DFT results

At the DFT (PBEsol) level, P substituting for Si in PbSiGe2 in Pmm2 (12.5% P) (remark: doubtful) shows a density of states within about 0.4 eV of the Fermi level of 0.160 states/eV per atom.
At the DFT (PBE) level, ordered Si0.75Ge0.25 in Cc, monoclinic shows a formation energy of 0.2 eV per atom.
At the HSE06@PBE level, a slab model of the (001) surface of magnesium oxide (with a thickness of about 8 Å) shows a calculated smallest direct gap of 5.147 eV.
At the DFT (PBE) level, the (100) surface of InGaN2 in Pmn21 (10.2 Å film) shows an ionization energy of 5.4 eV.
According to r2SCAN meta-GGA, Br substituting for S (site 4 of 4) in ordered SnSSe0.5Te0.5 in P1, triclinic (sublattice concentration 1/8) (remark: doubtful: it includes the strain energy of another functional's geometry) has a substitution energy of -0.4 eV.
At the DFT (PBE) level, a neutral missing Mo atom in a sheet of molybdenum ditelluride (supercell size: 36 atoms) shows a height between the outermost atoms of 4.176 Å, a mean outward shift of the defect site's first shell of neighbours of -0.024 Å and a largest shift of a host atom of 0.446 Å.
At the DFT (PBE) level, the (111) surface of Fe3Ge in Pm-3m (6.2 Å film) shows a magnetic moment of 1.7 μB per atom.
At the PET-OMat-S (machine-learned potential) level, B3CCr3V in Amm2, orthorhombic shows a formation energy of -0.4 eV per atom.
According to DFT (PBE), a (110)-oriented surface of thortveitite-type cadmium pyroarsenate (t_film = 5.6 Å) has a surface energy of 0.5 J/m².
According to DFT (PBEsol), a (100)-oriented surface of Ir3Li in Imm2, orthorhombic (t_film = 5.3 Å) has a mean distance to the nearest neighbour of 2.519 Å, a distance between the film's outermost nuclei of 4.649 Å and a shortest distance between two atoms of 2.436 Å.
At the DFT (PBEsol) level, ordered In0.4Ga0.6P0.4As0.6 in Imm2, orthorhombic shows a volume of 24 Å³ per atom.
At the DFT (PBE) level, N8Si3Zr3 in R3, rhombohedral (remark: doubtful: it includes the strain energy of another functional's geometry) shows a formation energy of -1.1 eV per atom.
According to r2SCAN meta-GGA, Mn substituting for Ga (site 1 of 4) in Ga2InN3 in P3m1, trigonal (sublattice concentration 1/12) has a net spin moment of the cell of 4 μB and a largest spin moment on one atom of 3.624 μB.
At the r2SCAN meta-GGA level, a (110)-oriented surface of ordered Sn0.5Ge0.5Sb in I-42d, tetragonal (t_film = 8.6 Å) shows a density of states within about 0.2 eV of the Fermi level of 0.420 states/eV per atom.
At the rSCAN level, CGeSi6 in Pm, monoclinic (remark: doubtful: it includes the strain energy of another functional's geometry) shows an energy of mixing from GeSi3 and CSi3 in the R3m structure of 49.22 meV/atom.
At the DFT (PBE) level, Ca6O2PbSn in Fm-3m, cubic shows a volume of 23 Å³ per atom.
At the PBE+D3(BJ) level, a 2D form of Nb2PdS6 in C2/m, monoclinic (2L) shows a cleavage energy of 0.5 J/m².
At the PET-OMat-S (machine-learned potential) level, AsK4PZn in R3m, rhombohedral shows a shear modulus (Hill average) of 7.37 GPa, a Young's modulus (Hill average) of 19.09 GPa and a highest zone-centre vibration of the computed cell of 379.3 cm⁻¹.
Measurements on FeNi3 (Pm-3m) find an ordered moment of 3.1 μB (single crystal, for Fe, 300 K, atomically ordered, neutron scattering). According to DFT (PBE), L12 FeNi3 in Pm-3m has a density of states within about 0.4 eV of the Fermi level of 0.877 states/eV per atom, a spin polarisation near the Fermi level of -60.36 %, a largest spin moment on one atom of 2.895 μB, a Drude plasma energy (mean over directions) of 5.871 eV and a resistivity times mean free path, ρλ (mean over directions) of 8.464 10⁻¹⁶ Ω m².
According to AM05, a neutral missing N atom in zinc blende gallium nitride (Ga-rich environment, 32 atoms per supercell) (remark: doubtful: it includes the strain energy of another functional's geometry) has a formation energy of 2.8 eV.
In the lab, InN (P63mc) shows a volume of 15.39 Å³/atom (diffraction). According to r2SCAN+D3(BJ), rock salt indium nitride in Fm-3m, cubic has a volume of 13 Å³ per atom.
According to SevenNet-l3i5 (machine-learned potential), a (110)-oriented surface of Cu2Ni in Fm-3m, cubic (t_film = 11.3 Å) has a surface energy of 1.2 J/m².
Measurements on Li2SO4 (P21/c) find a formation enthalpy of -343.33 kcal/mol (β). At the PBE+D3(BJ) level, monoclinic lithium sulfate shows a formation energy of -1.9 eV per atom.
According to HSE06+D4, cadmium orthosilicate in Pbam, orthorhombic has a calculated band gap of 2.4 eV.
According to DFT (PBEsol), the (100) surface of KNi2Se2 in I4/mmm (5.8 Å film) has a work function of 3.8 eV.
According to r2SCAN meta-GGA, ordered Ge0.25Sn0.75O2 in P2/m, monoclinic has a volume of 11 Å³ per atom.
According to DFT (PBE), a neutral missing Sc atom in Al2N5Sc2Y in C2/m, monoclinic (supercell size: 30 atoms) has a mean outward shift of the defect site's first shell of neighbours of 0.142 Å and a largest shift of a host atom of 0.234 Å.
When Nb (Im-3m) is measured, the mean surface energy is 2.1 J/m² (high temperature, near melting point). At the r2SCAN meta-GGA level, a (110)-oriented surface of niobium (t_film = 4.7 Å) (remark: doubtful: it includes the strain energy of another functional's geometry) shows a surface energy of 2.2 J/m².
According to optB88-vdW, a 2D form of CaSiTe3 in R3m, rhombohedral (2L) has a density of states within about 0.2 eV of the Fermi level of 0.726 states/eV per atom.
When bulk CuAl0.5Ga0.5O2 (alloy, R-3m) is measured, the band gap is 2.84 eV (optical absorption). At the DFT (PBE) level, the (010) surface of Cu2GaAlO4 in C2/m (4.4 Å film) shows a calculated band gap of 0.8 eV.
At the SevenNet-0 (machine-learned potential) level, GaO8ScTa2 in Cm, monoclinic shows an elastic Debye temperature of 350.6 K.
According to DFT-LDA, Ge2IrPt in Pmn21, orthorhombic has a lattice constant a of 3.658 Å, a lattice constant b of 5.504 Å, a lattice constant c of 6.158 Å, a density of 14.27 g/cm³, a mean distance to the nearest neighbour of 2.459 Å and a shortest distance between two atoms of 2.445 Å.